Computed values

V2RhPt (P4/mmm) by optB88-vdW => calculated E_gap 0.00 eV
CoGaGe (P4/nmm), under biaxial strain of -2.4% in the (001) plane by LDA (remark: doubtful) => mean atomic volume 13.2 Å³/atom
VPd3 (Pm-3m), +1.5% uniaxial strain along [001] by r2SCAN+SOC => highest atom-resolved orbital moment mL in absolute value 0.023 μB
ordered AuAl₀.₅Ga₀.₅O₂ (R3̄m) by GAM => frequency of the lowest Γ-point optical mode (negative values denote imaginary frequencies) 40.31 cm^-1, ε∞ (isotropic average) 6.730, long-wavelength index of refraction (isotropic average) 2.594
CCl3F (Pnma), at 6 GPa by B1WC => calculated smallest valence-to-conduction band gap at the same k-point 6.473 eV
Y₂NiZn (P2₁/m), under uniaxial strain of +1.6% in the [001] direction by GGA-PBEsol => DOS within ~0.2 eV of EF 0.866 states/eV per atom, energy relative to the unstrained structure 0.383 meV per atom, stress along the uniaxial loading direction (positive for tension) 0.396 GPa
ordered Cd₀.₂Hg₀.₆Mg₀.₂Se (Imm2) by PET-MAD-S 1.6 (machine-learned potential) => frequency of the lowest Γ-point optical mode (negative values denote imaginary frequencies) 19.95 cm^-1
CsScMnI6 (P312), +3% biaxial strain in the (0001) plane, other dimensions held by HSE => magnetic moment 0.56 μ_B/atom
FeRuGa (P1) by GGA-PBEsol => DOS within ~0.4 eV of EF 0.938 states/eV per atom, spin polarization near the Fermi level -6.14 %, maximum site-projected spin moment 2.334 μB, ΔE vs. Amm2 order 26.41 meV per atom
Hf₄MoSi₃ (I4/mcm), under biaxial strain of +1.6% in the (110) plane by r²SCAN (remark: doubtful) => energy relative to the unstrained structure 9.552 meV per atom
C₁₆H₆S₆ (C2/c), under an applied pressure of 6 GPa by DD-r2SCANH => calculated smallest valence-to-conduction band gap at the same k-point 2.294 eV
InBPSb (P3m1), -3.6% strain along [11̄00], no Poisson relaxation by r²SCAN => mean distance to the closest neighbouring atom 2.181 Å, shortest Sb–X distance (X in the first shell) 2.318 Å, d_max from Sb to its first coordination shell 2.353 Å
TaCo₃ (P6₃/mmc) by RPA@r2SCAN => relative energy vs. the R3̄m polymorph -0.75 meV per atom
MgZnIn2 (R-3m), on the lattice of AgZnIn2 by AM05 (remark: doubtful) => Fermi velocity averaged over the Fermi surface 12.07 10⁵ m/s
Li2MgSiS4 (I-4), -2% biaxial strain in the (001) plane by HSE => mean atomic volume 19.9 Å³/atom
CoPd₃ (R3̄m), under an applied pressure of 5 GPa by HSE => calculated E_gap 0.00 eV
PbHgSe₂ (P4/mmm) by r²SCAN => DOS within ~0.2 eV of EF 0.251 states/eV per atom, Fermi velocity averaged over the Fermi surface 6.432 10⁵ m/s
carbon diselenide (Cmce) by mTASK => calculated smallest valence-to-conduction band gap at the same k-point 3.586 eV
LuLiSn₂ (P4/nmm), same cell size and shape as LuZnSn₂ by optB88-vdW => DOS within ~0.2 eV of EF 0.523 states/eV per atom
Kr (Fm-3m), at 1.5 GPa by HSE06+D3 => mean atomic volume 39.9 Å³/atom
C₈H₉NTe (P1̄) by HISS => calculated smallest valence-to-conduction band gap at the same k-point 2.817 eV
Li₄RhO₄ (I4/m) by HSE (remark: without LO-TO splitting) => maximum zone-center phonon frequency (no LO-TO splitting) 710 cm^-1
ordered SrMn₂Si₁.₅Ge₀.₅ (Amm2) by r²SCAN => magnetic moment 0.90 μ_B/atom
Cs₂SnPbSe₆ (P1) by LDA => calculated smallest valence-to-conduction band gap at the same k-point 0.477 eV
Ga2Al4Sb3As3 (P3m1) by r²SCAN => mean atomic volume 25.9 Å³/atom
ordered Mg₀.₂₅Hg₀.₅Zn₀.₂₅Te (I4̄) by HSE => calculated E_gap 1.25 eV
BaOsGeO6 (P312) by TASK (remark: doubtful: the gap is so narrow that the bands may be inverted) => hole eff. mass (directional harmonic avg.) 1.748 m_0
AgLi₂PSe₄ (I4̄2m) by r²SCAN => E_f -0.66 eV per atom
Hf₃ScBi₂As₂ (P3m1) by PET-OMAD-S (machine-learned potential) => frequency of the lowest Γ-point optical mode (negative values denote imaginary frequencies) 61.56 cm^-1
Zr2FeSi3 (P63/mmc) by vdW-DF3-opt1 => mean atomic volume 14.5 Å³/atom
fcc elemental lithium by LDA => mean atomic volume 18.7 Å³/atom [experiment: volume = 21.35 Å³/atom (diffraction)]
SrScS₂ (R3̄m) by r²SCAN => calculated density 3.749 g/cm^3, mean distance to the closest neighbouring atom 2.733 Å, a-axis lattice constant 3.901 Å, lattice parameter c 19.83 Å, avg. NN distance at the Sr site (6 neighbors) 2.931 Å